First-principles data

A sheet of NbMoS3Se (-0.75% uniaxial strain along a shortest lattice vector) was studied in PBE, where its cell length a equals 3.288 Å, its length of lattice vector b equals 5.749 Å, its average nearest-neighbour interatomic distance equals 2.450 Å, its distance between the outermost atomic planes equals 3.275 Å, its d_min(Nb–first shell) equals 2.456 Å and its longest Nb–neighbour distance in the first coordination sphere equals 2.622 Å.
Within PBE+D2, B1 lithium chloride (+2.4% (110) biaxial strain) is found to have an effective mass of electrons of 0.47 mₑ.
ZnMnSeTe (#166) (magnetic moments reversed on every other (0001) plane) was studied in PBEsol (remark: doubtful), where its volume per atom equals 21.1 A^3/atom.
Within PBE+D3, SiSe2 (silicon(IV) selenide) (#122) (remark: without LO-TO splitting) is found to have a maximum zone-center phonon frequency (no LO-TO splitting) of 436 cm^-1. As measured, SiSe2 (bulk chain structure of edge-sharing tetrahedra, Ibam) has a highest zone-centre phonon of 515 cm⁻¹ (Raman).
Within PBE, ordered Hf0.5Ti0.5Ge (#51) (ε_[001] = -3.6%, uniaxial) is found to have a volume per atom of 17.6 A^3/atom.
Within AM05, KYHf2O6 (#121) (remark: doubtful: it includes the strain energy of another functional's geometry) is found to have an enthalpy of formation of -3.30 eV atom⁻¹.
Within vdW-DF-cx, Ti2NbN3 (Cmmm) is found to have an enthalpy of formation of -1.93 eV atom⁻¹.
Within PBE, LiCuFBr (R3m) (remark: doubtful) is found to have a hole effective mass (harmonic mean over directions) of 1.239 mₑ.
Within GFN1-xTB (tight binding), B6N5As (R32) is found to have an effective mass of electrons of 0.85 mₑ.
Within RPBE, Fe2Co3Ni (#8) is found to have a DOS(E_F) of 0.917 states/eV per atom, a spin polarization near the Fermi level of -66.99 % and a largest local spin magnetic moment μ_spin of 2.669 Bohr magnetons.
SnSTe (P63mc) was studied in r2SCAN, where its electronic density of states near the Fermi level (within about 0.2 eV) equals 0.507 states/eV per atom.
SnWO5 (#25) (at p = 12 GPa) was studied in PBEsol, where its electronic density of states near the Fermi level (within about 0.4 eV) equals 0.132 states/eV per atom.
Within PET-OMAD-S (machine-learned potential), ordered HgSe0.2Te0.8 (#160) is found to have a bulk modulus B_0 of 42 GPa.
SiZrSnS6 (#156) was studied in PBEsol, where its calculated energy band gap equals 0.00 eV.
titanium(IV) oxide-II was studied in PBEsol, where its volume per atom equals 10.2 A^3/atom. In experiments on TiO2 (P42/mnm), the volume is 10.40 Å³/atom (diffraction).
Within PET-MAD-S 1.6 (machine-learned potential), InAl2Sb3 (Imm2) is found to have a volume per atom of 31.2 A^3/atom.
Within LDA, SiO2 (silicon(IV) oxide) (#5) is found to have a calculated energy band gap of 5.62 eV. As measured, SiO2 (phase not stated) has a band gap of 9.0 eV (300 K).
ordered Ta0.5Nb0.5Si (#166) (at p = 12 GPa) was studied in r2SCAN, where its ΔV/V_0 equals -6.331 %.
Within PET-MAD-S 1.6 (machine-learned potential), WC-type molybdenum mononitride (#187) (ε_[1-100] = -2%, uniaxial) (remark: without LO-TO splitting) is found to have a maximum zone-center phonon frequency (no LO-TO splitting) of 410 cm^-1.
NiCu2Al (#216) was studied in WC, where its volume per atom equals 11.7 A^3/atom.
ordered Cd0.5Hg0.5S (#160) (using the MgHgS2 cell parameters) was studied in GLLB-SC, where its calculated energy band gap equals 1.04 eV.
Within LDA, Nb2Mo4IrPt (Pm) (+1.6% uniaxial strain along [010], other dimensions held) is found to have an average nearest-neighbour interatomic distance of 2.547 Å, a d_min(Pt–first shell) of 2.771 Å and a longest Pt–neighbour distance in the first coordination sphere of 2.843 Å.
Within GW (G0W0 from PBE), ordered Ga0.5Al0.5N (#156) is found to have a calculated energy band gap of 4.49 eV.
LaTiSc2O6 (#164) was studied in SevenNet-0 (machine-learned potential), where its elastic constant C44 equals 61.97 GPa, its Poisson's ratio (Hill) equals 0.379, its polycrystalline P-wave velocity equals 6.447 km/s, its S-wave velocity of the polycrystalline material equals 2.849 km/s and its elastic Debye temperature θ_D equals 401.8 K.
Within LDA, ZrMo3N4 (#65) is found to have an enthalpy of formation of -0.93 eV atom⁻¹.
ordered CuSe0.5Te0.5 (#187) (ε_[0001] = +0.8%, uniaxial) was studied in PBEsol, where its cell length a equals 3.986 Å, its c lattice constant equals 5.267 Å, its density ρ equals 7.644 g/cc, its average nearest-neighbour interatomic distance equals 2.593 Å, its d_min(Te–first shell) equals 2.676 Å and its longest Te–neighbour distance in the first coordination sphere equals 2.676 Å.
Fe3Au (Pm-3m) was studied in PBEsol, where its electronic density of states near the Fermi level (within about 0.2 eV) equals 0.958 states/eV per atom, its average v_F equals 3.636 10⁵ m/s, its spin polarization near the Fermi level equals -69.45 %, its largest local spin magnetic moment μ_spin equals 2.614 Bohr magnetons, its G_H equals 72.76 GPa and its E_VRH equals 193.1 GPa.
RuCo3NiSi10 (#8) (at p = 4 GPa) was studied in r2SCAN, where its volume per atom equals 12.8 A^3/atom.
Within PBE, FeIr3 (#221) (remark: not the ground state) is found to have a density ρ of 18.80 g/cc, an average nearest-neighbour interatomic distance of 2.703 Å, a cell length a of 3.823 Å and an average distance from the Fe site to its 12 nearest neighbors of 2.703 Å. When it is measured, the density is 19.3 g/cm³ (chengdeite, X-ray density) and a = 3.792 Å (chengdeite).
MgCuO2 (#156) was studied in PBEsol, where its density ρ equals 4.317 g/cc, its average nearest-neighbour interatomic distance equals 1.948 Å, its cell length a equals 3.237 Å, its c lattice constant equals 10.16 Å and its average distance from the Cu site to its 4 nearest neighbors equals 1.955 Å.
magnesite (magnesium carbonate) was studied in RPBE (remark: without LO-TO splitting), where its maximum zone-center phonon frequency (no LO-TO splitting) equals 1405 cm^-1. In the lab, MgCO3 (R-3c) shows a highest zone-centre phonon of 1446 cm⁻¹ (single crystal, Raman).
BAlAsSb (#156) was studied in PBE, where its effective mass of electrons equals 0.26 mₑ.